Calculated properties

With PBE, we obtain for tetragonal Ti4Ni3P8 (titanium nickel phosphide) in P-4m2 ((001) biaxial strain, ε = -0.8%) an a of 3.455 Å, a unit cell dimension c of 17.03 Å, a calculated density of 5.027 g/cm³, a mean nearest-neighbour (NN) spacing of 2.378 Å, a shortest Ni–neighbor distance in the first coordination shell of 2.175 Å and a distance from Ni to its farthest first-shell neighbor of 2.443 Å. Experimentally, ScYO3 (perovskite, Pnma) at ambient pressure has a density of 4.931 g/cm³ (from unit-cell volume). Calculations on hexagonal ScYO3 (scandium yttrium oxide) in P6_3/mmc (under 9 GPa pressure) with PBE yield an a of 3.550 Å, a unit cell dimension c of 12.35 Å, a calculated density of 4.482 g/cm³ and a mean nearest-neighbour (NN) spacing of 2.150 Å. Calculations on orthorhombic Ga2B2N3As in Pmm2 (under 2 GPa pressure) with rVV10 yield an a of 3.091 Å, a unit-cell parameter b of 6.649 Å, a unit cell dimension c of 5.415 Å, a calculated density of 4.148 g/cm³, a mean nearest-neighbour (NN) spacing of 1.723 Å and a shortest B–neighbor distance in the first coordination shell of 1.481 Å. With PBE, we obtain for orthorhombic FeGeSi in Ima2 an a of 4.852 Å, a unit-cell parameter b of 5.747 Å, a unit cell dimension c of 5.738 Å, a calculated density of 6.499 g/cm³, a mean nearest-neighbour (NN) spacing of 2.455 Å and a shortest Ge–neighbor distance in the first coordination shell of 2.490 Å. Calculations on monoclinic intermetallic Mo2Ru3Co in Cm (+1.6% [010] uniaxial strain) with PBE yield an a of 9.766 Å, a unit-cell parameter b of 2.788 Å, a unit cell dimension c of 6.372 Å, a calculated density of 10.95 g/cm³, a mean nearest-neighbour (NN) spacing of 2.628 Å and a shortest Co–neighbor distance in the first coordination shell of 2.615 Å. With PBE+U, we obtain for K2CoNiO3 in C2/c an a of 13.51 Å, a unit-cell parameter b of 11.98 Å, a unit cell dimension c of 5.691 Å and a ∠(a, c) of the conventional cell of 112.6 degrees. Calculations on monoclinic Ag2As2S3Te3 in Cm ((001) biaxial strain, ε = -0.5%) with PBE yield an a of 10.87 Å, a unit-cell parameter b of 8.226 Å, a unit cell dimension c of 8.489 Å, a calculated density of 4.598 g/cm³, a mean nearest-neighbour (NN) spacing of 2.478 Å and a shortest Ag–neighbor distance in the first coordination shell of 2.576 Å. Calculations on monoclinic Ti4GeSi7 in C2 (-3% [001] uniaxial strain) with PBEsol yield an a of 4.828 Å, a unit-cell parameter b of 8.244 Å, a unit cell dimension c of 8.275 Å, a calculated density of 4.645 g/cm³, a mean nearest-neighbour (NN) spacing of 2.478 Å and a shortest Si–neighbor distance in the first coordination shell of 2.453 Å. Calculations on NbW in Cmmm (+1.5% uniaxial strain along [010]) with PBEsol yield an a of 3.194 Å, a unit-cell parameter b of 4.583 Å, a unit cell dimension c of 4.507 Å, a calculated density of 13.93 g/cm³, a mean nearest-neighbour (NN) spacing of 2.762 Å and a shortest W–neighbor distance in the first coordination shell of 2.762 Å. Calculations on rhombohedral Nb5CN4 in R-3m with r2SCAN yield an a of 3.136 Å, a unit cell dimension c of 38.27 Å, a calculated density of 8.138 g/cm³, a mean nearest-neighbour (NN) spacing of 2.196 Å, a shortest C–neighbor distance in the first coordination shell of 2.176 Å and a distance from C to its farthest first-shell neighbor of 2.176 Å. With rev-vdW-DF2, we obtain for trigonal Ge2SbGaTe5 in P3m1 ((0001) biaxial strain, ε = +0.75%) an a of 4.226 Å, a unit cell dimension c of 16.62 Å, a calculated density of 6.295 g/cm³, a mean nearest-neighbour (NN) spacing of 2.936 Å, a shortest Ga–neighbor distance in the first coordination shell of 2.794 Å and a distance from Ga to its farthest first-shell neighbor of 3.097 Å. With r2SCAN+D3(BJ), we obtain for NbF5 in I4/m (remark: doubtful) an a of 6.362 Å. Experimentally, SiS2 (Ibam) has a = 5.564 Å (structure determination, on the paper's own axes) and a density of 2 g/cm³. With PBE+D3(BJ), we obtain for orthorhombic SiS2 in Ibam an a of 5.391 Å, a unit-cell parameter b of 9.545 Å, a unit cell dimension c of 5.520 Å, a calculated density of 2.156 g/cm³, a mean nearest-neighbour (NN) spacing of 2.140 Å and a shortest Si–neighbor distance in the first coordination shell of 2.140 Å. Calculations on Ga2AlAs2Sb in Cm with PBE yield an a of 13.82 Å, a unit-cell parameter b of 4.175 Å, a unit cell dimension c of 5.887 Å, a calculated density of 4.731 g/cm³, a mean nearest-neighbour (NN) spacing of 2.516 Å and a ∠(a, c) of the conventional cell of 115.1 degrees. In the lab, HfGeTe4 (Cmc21) shows a = 3.979, b = 15.953, c = 10.973 Å (290 K, diffraction, on the paper's own axes). In the lab, unstrained HfGeTe4 (orthorhombic, Cmc21) shows a density of 7.35 g/cm³ (113 K, X-ray density). Calculations on orthorhombic HfGeTe4 in Cmc2_1 ((010) biaxial strain, ε = +1.5%) with PBE+D3(BJ) yield an a of 4.020 Å, a unit-cell parameter b of 15.39 Å, a unit cell dimension c of 11.04 Å, a calculated density of 7.403 g/cm³, a mean nearest-neighbour (NN) spacing of 2.746 Å and a shortest Hf–neighbor distance in the first coordination shell of 2.813 Å. Calculations on trigonal Mo2SeTe3 in P3m1 with rev-vdW-DF2 yield an a of 3.476 Å, a unit cell dimension c of 13.79 Å, a calculated density of 7.522 g/cm³ and a mean nearest-neighbour (NN) spacing of 2.672 Å. Experiment gives KSrVO4 (Pnma) a = 7.4, b = 5.812, c = 9.961 Å (diffraction, on the paper's own axes). With PBE, we obtain for KSrVO4 in Pnma (-3% biaxial strain in the (100) plane) an a of 7.678 Å, a unit-cell parameter b of 5.751 Å, a unit cell dimension c of 9.777 Å, a calculated density of 3.718 g/cm³, a mean nearest-neighbour (NN) spacing of 1.971 Å and a shortest Sr–neighbor distance in the first coordination shell of 2.537 Å. Calculations on RuCoPtSi6 in Fmm2 with PBE yield an a of 5.461 Å, a unit-cell parameter b of 5.467 Å, a unit cell dimension c of 17.74 Å, a calculated density of 6.567 g/cm³ and a mean nearest-neighbour (NN) spacing of 2.383 Å. Calculations on monoclinic Ga6SeS5 in Cm ((100) biaxial strain, ε = +3%) with PBE+D3(BJ) yield an a of 15.71 Å, a unit-cell parameter b of 3.756 Å, a unit cell dimension c of 11.79 Å, a calculated density of 3.938 g/cm³, a mean nearest-neighbour (NN) spacing of 2.374 Å and a shortest Ga–neighbor distance in the first coordination shell of 2.352 Å. Calculations on tetragonal MgSc2O4 (magnesium scandium oxide) in I4/mmm with PBEsol yield an a of 3.730 Å, a unit cell dimension c of 10.81 Å, a calculated density of 3.935 g/cm³ and a mean nearest-neighbour (NN) spacing of 1.883 Å. Calculations on rhombohedral KAgBr3 (potassium silver bromide) in R3c with PBE yield an a of 7.679 Å, a unit cell dimension c of 18.26 Å, a calculated density of 4.130 g/cm³ and a mean nearest-neighbour (NN) spacing of 2.861 Å. Calculations on GeSi3O8 in Immm (+0.75% biaxial strain in the (001) plane) with PBEsol yield an a of 5.513 Å, a unit-cell parameter b of 6.035 Å, a unit cell dimension c of 6.024 Å, a calculated density of 4.720 g/cm³, a mean nearest-neighbour (NN) spacing of 1.790 Å and a shortest Ge–neighbor distance in the first coordination shell of 1.871 Å. With PBEsol, we obtain for trigonal ZrSi3C2Ge2 in P3m1 (under 15 GPa pressure) an a of 2.996 Å, a unit cell dimension c of 13.75 Å, a calculated density of 5.355 g/cm³, a mean nearest-neighbour (NN) spacing of 2.071 Å, a shortest Zr–neighbor distance in the first coordination shell of 2.573 Å and a distance from Zr to its farthest first-shell neighbor of 2.996 Å. With PBEsol, we obtain for Co2HfSi2 in I4/mmm (-0.8% biaxial strain in the (001) plane) an a of 3.669 Å, a unit cell dimension c of 9.612 Å, a calculated density of 9.049 g/cm³, a mean nearest-neighbour (NN) spacing of 2.341 Å, a shortest Hf–neighbor distance in the first coordination shell of 2.841 Å and a distance from Hf to its farthest first-shell neighbor of 3.023 Å.